Computed values

NbNi3 (P63/mmc, #194) by PET-OMat-S (machine-learned potential) => volume 12.4 Å3/atom; vs measured: NbNi3 (Pmmn): volume = 12.32 Å³/atom (diffraction)
ScIn2AlGaN5 (Cm, #8) by RPA@r²SCAN => ΔHf -0.74 eV/atom
Ba3NbFe2S9 (P-3m1, #164), pressure: 0.5 GPa by PBEsol+DMFT => largest screened d-shell local moment in the paramagnetic phase 2.846 μ_B, largest instantaneous d-shell moment m_inst 3.040 μ_B
NbMo6 (R-3m, #166) by MACE-MPA-0 (machine-learned potential) => Voigt–Reuss–Hill shear modulus 108.4 GPa, Hill-averaged Young's modulus 291.1 GPa, elastic stiffness c11 443.3 GPa, elastic stiffness c12 227.1 GPa, elastic stiffness c13 253.5 GPa, elastic stiffness c33 419.5 GPa
CoAu5 (C2/m, #12) by DFT (LDA) => DOS near EF (about ±0.2 eV) 0.916 states/eV per atom, spin polarization near the Fermi level -69.51 %, maximum site-projected spin moment 1.743 μ_B
Re2GaC (C2/m, #12) by PET-OMAD-S (machine-learned potential) => lowest Γ-point phonon frequency excluding acoustic modes (imaginary reported as negative) 48.11 cm^-1
Ta3NbW2Ag2 (Pmm2, #25), pressure: 6 GPa by DFT-HSE06 => theoretical energy band gap 0.00 eV
Co4Al3Ge (P4/mmm, #123), pressure: 10 GPa by DFT (LDA) => theoretical energy band gap 0.00 eV